Relaxed structures from a DFT study of InN (P63mc) with Si on 1.39% of the In sites (4.5×10²⁰ cm⁻³); periodic array of neutral dopants, at the undoped r2SCAN lattice

They can include metastable forms, forms that only their symmetry keeps from distorting, and reference structures, such as a clean host or a free molecule. Many lattices were held, and may come from another functional.

A doped cell (71 In, 72 N and 1 Si atoms), relaxed in r2SCAN on the undoped crystal's lattice:
144
Lattice="0 12.2887 0 -10.6423 6.1444 0 0 0 17.1656" pbc="T T T"
In -3.538 2.044 0.007
In -8.87 5.131 0.007
In -1.765 5.114 0.007
In -7.105 8.189 0.007
In -8.877 11.258 0.007
In -1.772 11.275 0.007
N 0 2.048 2.115
N -3.518 2.037 2.196
N -5.322 5.121 2.162
N -1.749 5.1 2.196
N -8.874 5.151 2.196
N -7.124 8.181 2.196
N -3.547 8.192 2.179
N 0 8.191 2.162
N -8.893 11.245 2.196
N -5.32 11.265 2.162
N -1.769 11.296 2.196
N -7.095 14.337 2.179
In -3.552 4.099 2.847
In -7.09 10.243 2.847
In 0 10.235 2.847
In -1.725 1.052 2.891
In 0 4.04 2.891
In -7.1 4.104 2.855
In -8.917 7.197 2.891
In -5.331 7.169 2.855
In -1.77 7.16 2.855
In -3.542 10.248 2.855
In -8.873 13.304 2.855
In -5.312 13.313 2.855
N -7.137 4.133 5.031
N -3.555 4.101 5.015
N -1.763 7.113 5.031
N -5.374 7.187 5.031
N -7.087 10.245 5.015
N 0 10.232 5.015
N -3.505 10.277 5.031
N -8.879 13.258 5.031
N -5.268 13.331 5.031
N -1.479 1.194 5.131
N 0 3.756 5.131
N -9.163 7.339 5.131
Si 0 2.048 5.724
In -3.48 2.069 5.714
In -5.332 5.127 5.714
In -1.758 5.052 5.714
In -8.92 5.168 5.714
In -7.162 8.213 5.714
In -3.547 8.192 5.703
In 0 8.179 5.714
In -8.884 11.196 5.714
In -5.31 11.271 5.714
In -1.722 11.313 5.714
In -7.095 14.337 5.703
N 0 2.048 7.529
N -3.534 2.052 7.871
N -8.878 5.13 7.871
N -5.325 5.123 7.877
N -1.77 5.107 7.871
N -7.108 8.196 7.871
N -3.547 8.192 7.869
N 0 8.188 7.877
N -8.872 11.251 7.871
N -5.317 11.267 7.877
N -1.764 11.274 7.871
N -7.095 14.337 7.869
In -1.745 1.041 8.509
In 0 4.063 8.509
In -8.898 7.185 8.509
In -7.101 4.099 8.564
In -3.555 4.101 8.573
In -5.327 7.172 8.564
In -1.774 7.161 8.564
In -7.087 10.245 8.573
In -3.541 10.244 8.564
In 0 10.231 8.573
In -8.868 13.306 8.564
In -5.315 13.317 8.564
N -1.752 1.036 10.68
N -7.097 4.098 10.734
N -3.551 4.098 10.736
N 0 4.071 10.68
N -8.89 7.181 10.68
N -5.323 7.169 10.734
N -1.773 7.166 10.734
N -7.091 10.243 10.736
N -3.546 10.242 10.734
N 0 10.237 10.736
N -8.869 13.31 10.734
N -5.319 13.314 10.734
In -3.538 2.046 11.411
In 0 2.048 11.444
In -8.871 5.129 11.411
In -5.324 5.122 11.437
In -1.767 5.113 11.411
In -7.104 8.19 11.411
In -3.547 8.192 11.433
In 0 8.19 11.437
In -8.875 11.258 11.411
In -5.319 11.266 11.437
In -1.771 11.274 11.411
In -7.095 14.337 11.433
N -3.544 2.047 13.585
N 0 2.048 13.604
N -8.87 5.124 13.585
N -5.321 5.12 13.611
N -1.771 5.118 13.585
N -7.099 8.192 13.585
N -3.547 8.192 13.606
N 0 8.193 13.611
N -8.871 11.262 13.585
N -5.322 11.264 13.611
N -1.773 11.268 13.585
N -7.095 14.337 13.606
In -3.542 4.093 14.293
In 0 4.102 14.289
In -8.864 7.166 14.289
In -5.326 7.173 14.297
In -1.775 7.162 14.297
In -7.1 10.238 14.293
In -3.541 10.242 14.297
In 0 10.247 14.293
In -8.867 13.307 14.297
In -5.317 13.317 14.297
In -1.779 13.31 14.289
In -7.101 16.387 14.297
N -3.541 4.093 16.476
N 0 4.1 16.458
N -8.865 7.167 16.458
N -5.327 7.175 16.475
N -1.776 7.16 16.475
N -7.101 10.237 16.476
N -3.539 10.243 16.475
N 0 10.248 16.476
N -8.866 13.304 16.475
N -5.315 13.319 16.475
N -1.777 13.311 16.458
N -7.103 16.387 16.475
In 0 2.048 17.121
In -5.321 5.12 17.151
In -3.547 8.192 17.163
In 0 8.192 17.151
In -5.321 11.265 17.151
In -7.095 14.337 17.163
